DFT results

When MgZn₂O₃ (P3m1) is calculated with PBEsol (remark: without LO-TO splitting), the highest zone-center phonon frequency is 582 cm⁻¹.

Experimentally, unstrained BaCd2P2 (P-3m1) has a highest zone-centre phonon of 262 cm⁻¹ (powder, Raman). When BaCd2P2 (P-3m1) (+1.6% biaxial strain in the (0001) plane, other dimensions held) is calculated with PBE (remark: without LO-TO splitting), the highest zone-center phonon frequency is 237 cm⁻¹.

When LiCuIn2Se4 (I-4) is calculated with PBE (remark: without LO-TO splitting), the highest zone-center phonon frequency is 337 cm⁻¹.

When zinc-blende Si₀.₅Sn₀.₅ is calculated with GFN1-xTB (tight binding) (remark: without LO-TO splitting), the highest zone-center phonon frequency is 360 cm⁻¹.